Compound; Symmetry; Case; Functional; Result; observed
Al3InAsSb3; No. 160; -; DFT-PBEsol; "density 4.596 g/cm^3; ⟨dNN⟩ 2.587 Å; unit-cell parameter a 8.655 Å; length of lattice vector c 10.63 Å; mean interatomic distance between indium and its 4 nearest neighbouring atoms 2.746 Å; mean interatomic distance between aluminum and its 4 nearest neighbouring atoms 2.624 Å"; -
3C-silicon carbide; -; (110) surface plane, d_slab = 10.8 Å, hydrogen termination; HSE06@PBE; computed band-gap energy 2.76 eV; bulk SiC (F-43m): band gap = 2.3 eV